alpha-CdP2; PBEsol; bulk elastic modulus: 64 GPa
NiAs-type MgSe; PBEsol; mean atomic volume: 20 A^3/atom
PtCaSiGe2 (space group I4mm), -1.2% biaxial strain in the (110) plane; HSE06; computed band gap: 0.0 eV
chalcopyrite CuGaS2 (space group I-42d), +1.5% biaxial strain in the (001) plane; MS-PBEl; mean atomic volume: 19 A^3/atom [expt.: unstrained CuGaS2 (I-42d): volume = 18.75 Å³/atom (diffraction)]
CdCuAgSiTe4 (space group I-4); r2SCAN+rVV10; E_form: -0.2 eV per atom
AlNi2Ti (space group Fm-3m); rVV10; average DOS within approximately ±0.2 eV of the Fermi level: 0.888 states/eV per atom; mean magnitude of the group velocity on the Fermi surface: 2.990 10⁵ m/s
TaGa2Co (space group F222); MACE-MPA-0 (machine-learned potential); maximum zone-centre vibrational frequency of the computational cell: 229.5 1/cm
Ca2Hf3O8 (space group C2/m), +1.5% shear strain between [100] and [010]; HSE06; computed band gap: 5.8 eV
GaInTe3 (space group P21/m); rVV10 (remark: without LO-TO splitting); highest phonon wavenumber at q = 0 (without LO–TO splitting): 202 1/cm
TlKSi (space group P-6m2); PET-MAD-S 1.6 (machine-learned potential); minimum optical phonon frequency ω_min at the Γ point (imaginary modes negative): 27.41 1/cm
Sr2SnO4 (space group Cmce), -1% biaxial strain in the (100) plane; r2SCAN; strain-induced change in total energy: 2.335 meV/atom; mean biaxial stress (tension positive): -2.569 GPa
Cu7Si (space group Fm-3m); HSE06 (remark: without LO-TO splitting); highest phonon wavenumber at q = 0 (without LO–TO splitting): 269 1/cm